DFT results

According to r2SCAN+SOC, the (110) surface of MgPdAuZn (F-43m) (11.1 Å film) has a work function of 4.36 eV.
According to r²SCAN, a neutral B interstitial in Nb2VPd9 (P4/mmm) (24-atom cell) (remark: doubtful) has a density of states within about 0.4 eV of the Fermi level of 0.847 states/eV per atom, a spin polarisation near the Fermi level of 27.41 % and a largest spin moment on one atom of 2.049 μB.
At the HSE06 level, the Al4AuPd (101) surface (No. 123) (slab thickness = 10.3 Å) shows a work function of 4.11 eV.
According to r²SCAN, the ZnAgAu2 (11-20) surface (No. 166) (slab thickness = 7.2 Å) (remark: doubtful) has a density of states within about 0.2 eV of the Fermi level of 0.315 states/eV per atom.
At the LDA level, the (100) surface of RbKBi2O4 (C2) (16.3 Å film) (remark: doubtful: it includes the strain energy of another functional's geometry) shows a surface energy of 0.50 J/m².
According to PBEsol, the Co_{Ni} defect (next to 2 In, 8 Ni and 2 Ta) in InNi6Ta (No. 123) (1 out of 24) has a substitution energy of 0.42 eV.
At the HSEsol level, a (001) thin film of SnHfO4 (roughly 10 angstroms thick, using the ordered phase's crystallographic axes, outermost oxygen atoms replaced by sulfur) shows an electron affinity of 5.48 eV.
According to HSE06, Ta5V2C7 (R-3m) has an energy of formation of -0.66 eV per atom.
According to PET-MAD-S 1.6 (machine-learned potential), ordered Cd0.2Hg0.8S (No. 8) (remark: without LO-TO splitting) has a top optical phonon of 281 cm⁻¹.
At the r²SCAN level, CoTl2GeO6 (R3) shows a density of states within about 0.4 eV of the Fermi level of 0.220 states/eV per atom, a spin polarisation near the Fermi level of -92.43 % and a largest spin moment on one atom of 2.658 μB.
At the HISS level, the (100) surface of CsNaPtAs2 (Cmcm) (10.2 Å film) shows a calculated smallest direct gap of 1.107 eV.
According to MACE-MPA-0 (machine-learned potential), Sc5GaTe4 (I4/m) has a lowest optical phonon at the zone centre (negative if imaginary) of 60.05 cm⁻¹.
At the PBEsol level, Co3IrNb2 (No. 166) shows a density of states within about 0.4 eV of the Fermi level of 1.461 states/eV per atom.
According to PBEsol, Hf substituting for Sr in SrSiO3 (Pm-3m) (1 in 8) (remark: doubtful) has a net spin moment of the cell of 0.222 μB and a largest spin moment on one atom of 0.012 μB.
At the HSE06 level, the Ag_{Cu} defect in CuPt2S4 (No. 10) (with 16.7% silver) shows a lattice constant a of 6.230 Å, a lattice constant b of 6.980 Å, a lattice constant c of 6.529 Å, a mean distance from the doped site to its 4 nearest neighbours of 2.495 Å and a change in volume per atom of 1.377 %.
According to HSE12s, Au4Si (No. 20) has a calculated band gap of 0.00 eV.
According to r²SCAN, the neutral Ge_{i} defect in SnGe8C (No. 8) (periodic cell with 30 atoms) has a largest shift of a host atom of 2.027 Å.
According to r2SCAN+SOC, the neutral V_{Ga} defect (site 2 of 3) in SnGa4Zn3Ba2 (No. 115) (periodic cell with 30 atoms) has a density of states within about 0.4 eV of the Fermi level of 0.335 states/eV per atom.
At the EAM (force field) level, the AuPd3 (100) surface (No. 139) (slab thickness = 9.8 Å) shows a surface energy of 1.47 J/m².
According to r²SCAN, the Al_{Ge} defect in NaGeSbO5 (No. 15) (1 out of 6) has a net spin moment of the cell of 1 μB and a largest spin moment on one atom of 0.142 μB.
According to HSE06, scheelite lutetium phosphate has a volume of 10.5 Å³ per atom. Experimentally, LuPO4 (I41/amd) has a volume of 11.40 Å³/atom (diffraction).
According to r²SCAN, In3Pd2Sr2 (No. 12) has a volume of 25.2 Å³ per atom.
According to r²SCAN, delafossite CuScO2 (No. 166) has a volume of 12.7 Å³ per atom. As measured, it has a volume of 12.75 Å³/atom (diffraction).
At the LDA level, NiAlTe2Br2 (No. 2) shows a density of states within about 0.4 eV of the Fermi level of 0.356 states/eV per atom.
According to r²SCAN, the ordered PbS0.75Se0.25 (100) surface (No. 59) (slab thickness = 10.5 Å) has an electron affinity of 4.21 eV.
At the HSE06+D3 level, a sheet of CaPS3 (R-3) (1 layer) shows an electron affinity of 3.55 eV.
At the HSE06 level, Rb2OsF6 (P-3m1) shows a largest spin moment on one atom of 1.688 μB.
According to HSE03, Ni3Nb (No. 194) has a calculated band gap of 0.00 eV.
According to HISS, the Ag8Au3 (100) surface (No. 12) (slab thickness = 13.1 Å) has a work function of 4.21 eV.
At the r²SCAN level, the (10-10) surface of Pt2NiAl4 (R-3m) (3.6 Å film) shows a work function of 4.17 eV.
According to r2SCAN+D3(BJ), an isolated sheet of ZrSeTe (No. 12) (thickness of 2 layers) has an ionization potential of 5.11 eV.
At the r²SCAN level, the (100) surface of Ba2ScO4 (I4/mmm) (10.3 Å film) shows a density of states within about 0.2 eV of the Fermi level of 1.101 states/eV per atom.